Computed values

We ran PET-OMat-S (machine-learned potential) on hexagonal LaGa₂ (P6/mmm) and found that its atomic volume is 24.2 Å³ per atom. When LaGa2 (P6/mmm) is measured, the volume is 23.71 Å³/atom (diffraction). When monoclinic Sn₂CGe (Cm) is calculated with DFT (r2SCAN), the atomic volume is 21.8 Å³ per atom. When trigonal MgZnO₂ (P3m1) ((0001) biaxial strain, ε = -3.6%) is calculated with rigid-ion Morse (force field), the atomic volume is 11.4 Å³ per atom. When orthorhombic TaIrSi₂ (Pmn2₁) ((001) biaxial strain, ε = -3%) is calculated with PET-OMat-S (machine-learned potential), the atomic volume is 14.1 Å³ per atom.